Simulation summary

With r2SCAN+rVV10, we obtain for the (0001) surface of ilmenite-type LiNbO3 (space group R-3) a surface energy σ of 0.48 J/m². With MPB, on r2SCAN with the gap of HSE06, we obtain for PbTi3O7 (space group P21/m) a short-wavelength limit of anomalous group-velocity dispersion in a waveguide of 644 nm. With hybrid DFT (HSE06), we obtain for wurtzite-stannite Cu2CdGeS4 (space group Pmn21) a calculated smallest valence-to-conduction band separation at the same k-point of 1.72 eV, a calculated fundamental gap including spin–orbit effects of 1.71 eV, a ρ_calc of 4.54 g cm⁻³ and a ΔE vs. competing phases of -19 meV/atom. Experiment gives it a band gap of 2.0 eV (wurtz-stannite, 300 K, average or recommended value), a band gap of 2.05 eV (orthorhombic wurtzite-like, quoted from earlier experiment) and a density of 4.595 g/cm³ (wurtz-stannite, 300 K, X-ray). With r2SCAN+rVV10, we obtain for stillwellite-type NdSiBO₅ (space group P3₁) a ρ_calc of 4.94 g cm⁻³ and a ΔE vs. competing phases of -23 meV/atom. With the Boltzmann equation for a metal (r2SCAN, scaled by Ziman's formula, with PBEsol's spin-orbit correction), we obtain for HfSiS (space group P4/nmm) a phonon-limited resistivity at 77 K from the Ziman formula (r2SCAN, including any spin-orbit correction) of 1.99 μΩ-cm. With DFT (r2SCAN), we obtain for La₂Co₂Br (space group P6̄m2) (remark: the magnetic order is undecided) a highest magnetic moment on any atom of 1.71 Bohr magnetons, a spontaneous magnetization of 0.24 T, a magnitude of the spin polarization at the Fermi level of 43 % and a ferromagnetic stabilization energy relative to the lowest competing magnetic order of 2 meV per magnetic atom. With DFT (r2SCAN), we obtain for the (110) surface of CaNbO4 (space group P-1) a surface energy σ of 0.63 J/m². With r2SCAN+rVV10, we obtain for the Cd₂ZnSe₃(010) surface (space group Imm2) a surface energy σ of 0.49 J/m². With hybrid DFT (HSE06), we obtain for SrMgFe(PO₄)₂ (space group P1̄) (temperature: 300) (remark: without scattering by spins) a κph at 300 K along the most thermally conductive direction, from the BTE at the HSE06 level of 1.26 W m⁻¹ K⁻¹, an average isotopically pure lattice thermal conductivity at 300 K (BTE, HSE06) of 1.12 W m⁻¹ K⁻¹, a 300 K lattice thermal conductivity (LTC) along a from the Peierls–Boltzmann equation using HSE06 of 1.21 W m⁻¹ K⁻¹, a HSE06-BTE κl ∥ b at 300 K of 1.21 W m⁻¹ K⁻¹ and a lattice thermal conductivity along the c axis at 300 K (BTE, HSE06) of 0.95 W m⁻¹ K⁻¹. Calculations on InSnBi (space group I4₁md) with r2SCAN+rVV10, from the optical spectrum yield a Drude plasma frequency of 1.75 eV. With DFT (r2SCAN), we obtain for LiThAu (space group P4/nmm) an atomic volume of 22.8 Å^3/atom. Calculations on TiMnGa₂ (space group P4/mmm) with DFT (r2SCAN) yield a shear modulus μ of 63 GPa and a modulus of elasticity in tension of 158 GPa. With r2SCAN+rVV10, we obtain for AgGaSnSe₄ (space group I4̄) a net spin moment of 0.00 μB per atom. With r2SCAN with the coupling to phonons, we obtain for Sc₂RuIn (space group P4/mmm) a γ (r2SCAN, with SOC correction if any) of 3.44 mJ/(mol K²). With a fit to the RPA's screening (on r2SCAN's bands), we obtain for HfH₂Te (space group R3̄m) a range-separation parameter μ of 1.30 Å⁻¹. With DFT (r2SCAN), we obtain for SrRh₅P₂ (space group Immm) an atomic volume of 15.8 Å^3/atom.